1:2 ordered perovskite barium cobalt niobate, sheared by +4.5% between the [0001] and [11-20] axes; GAM; density of states within about 0.4 eV of the Fermi energy 0.229 states/eV per atom; spin polarization P close to the Fermi level -99.97 %; largest atomic spin magnetic moment 2.620 μ_B; vs lab value: unstrained Ba3CoNb2O9 (P-3m1): ordered moment 1.02 μB (for Co, 0.244 K, neutron powder diffraction)
Fe₄Co₄SiGe₃ (P-1); DFT-PBEsol; density of states within about 0.4 eV of the Fermi energy 1.035 states/eV per atom; spin polarization P close to the Fermi level -42.86 %; largest atomic spin magnetic moment 2.186 μ_B; ΔE relative to the Pm configuration -1.888 meV atom⁻¹
Hf2TiNi4Ge4 (Immm); SOGGA11; density of states within about 0.4 eV of the Fermi energy 0.451 states/eV per atom
FeIr₃ (Pm-3m), under biaxial strain of +1.5% in the (111) plane; DFT-r2SCAN; density of states within about 0.4 eV of the Fermi energy 0.926 states/eV per atom; largest atomic spin magnetic moment 3.158 μ_B
CaCu₂O₃ (Pmmn); SG4; density of states within about 0.4 eV of the Fermi energy 0.288 states/eV per atom
Sc6CuAuAl4 (I4/mmm); DFT-PBEsol; density of states within about 0.4 eV of the Fermi energy 0.711 states/eV per atom; modulus of rigidity (Hill average) 41.50 GPa; E_Hill 107.7 GPa; elastic stiffness coefficient c11 172.7 GPa; elastic stiffness coefficient c12 21.39 GPa; elastic stiffness coefficient c13 77.33 GPa
HfTi₂Fe₃Ir₃Ga₃ (Imm2); DFT-PBEsol; density of states within about 0.4 eV of the Fermi energy 0.344 states/eV per atom
Au₁₂Zn₃Cu (Im-3m), under biaxial strain of +1.2% in the (001) plane; DFT-r2SCAN (remark: doubtful: the k-mesh, or the interpolation on it, may be too coarse); density of states within about 0.4 eV of the Fermi energy 0.309 states/eV per atom
Ge8SiC7 (P3m1), at 2 GPa; rev-vdW-DF2; density of states within about 0.4 eV of the Fermi energy 0.247 states/eV per atom
Ca₃FeNb₂O₉ (P-3m1); optB86b-vdW; density of states within about 0.4 eV of the Fermi energy 0.363 states/eV per atom; spin polarization P close to the Fermi level -4.68 %; largest atomic spin magnetic moment 2.014 μ_B
PdNi₆Co₂In₃ (P3m1); MS1; density of states within about 0.4 eV of the Fermi energy 0.681 states/eV per atom; spin polarization P close to the Fermi level -34.12 %; largest atomic spin magnetic moment 1.692 μ_B
Cu4SnGeTe6 (Cm); DFT (LDA); density of states within about 0.4 eV of the Fermi energy 0.232 states/eV per atom
Co₃Al₂Si (P4/mmm), (110)-layered antiferromagnetic order; DFT-r2SCAN; density of states within about 0.4 eV of the Fermi energy 0.500 states/eV per atom; largest atomic spin magnetic moment 0.711 μ_B; energy difference ΔE relative to the calculation started from ferromagnetic (FM) order 62.55 meV per Co atom
YMn₃Ga₉ (C2/m), +1.5% uniaxial strain parallel to [001]; DFT-PBEsol; density of states within about 0.4 eV of the Fermi energy 0.640 states/eV per atom; spin polarization P close to the Fermi level -12.82 %; largest atomic spin magnetic moment 1.780 μ_B; ΔE vs. the undeformed cell 1.324 meV atom⁻¹; σ_uniaxial (tensile > 0) 1.792 GPa
Ca6SiGe5 (C2); DFT-r2SCAN; density of states within about 0.4 eV of the Fermi energy 0.377 states/eV per atom
PuAl3 (Pm-3m); DFT (LDA); density of states within about 0.4 eV of the Fermi energy 1.072 states/eV per atom
La₄ZnCd₂HgSi₄ (C2), at 6 GPa; DFT-r2SCAN; density of states within about 0.4 eV of the Fermi energy 0.546 states/eV per atom
MnAg3Se4 (I-42m), no spin; DFT-r2SCAN; density of states within about 0.4 eV of the Fermi energy 0.609 states/eV per atom
V₁₀Fe (C2/m); BLYP; density of states within about 0.4 eV of the Fermi energy 1.313 states/eV per atom
Pt₂Co₃Ni₂Al₇ (P2/m), sheared by +4.5% between the [010] and [100] axes; DFT-r2SCAN; density of states within about 0.4 eV of the Fermi energy 0.288 states/eV per atom; spin polarization P close to the Fermi level 2.12 %; largest atomic spin magnetic moment 1.172 μ_B
La₁₀Ag₈ZnCu (I4/mmm); DFT-HSE06; density of states within about 0.4 eV of the Fermi energy 0.782 states/eV per atom
CrIrZn₄ (C2/m); DFT-r2SCAN (remark: not the ground state); density of states within about 0.4 eV of the Fermi energy 0.369 states/eV per atom; modulus of rigidity (Hill average) 76.83 GPa; E_Hill 195.8 GPa; highest zone-center phonon frequency of the computed cell 257.5 cm-1; largest atomic spin magnetic moment 3.544 μ_B; VRH Poisson's ratio 0.274
Cu4PbSiS4Se2 (Cm), -1.2% biaxial strain in the (001) plane; r2SCAN+SOC; density of states within about 0.4 eV of the Fermi energy 0.311 states/eV per atom
Lu₂Br₅ (P2₁/m); r2SCAN+SOC (remark: doubtful: the average over energy may be far from the value at the Fermi level itself, and can even change the other way); density of states within about 0.4 eV of the Fermi energy 0.362 states/eV per atom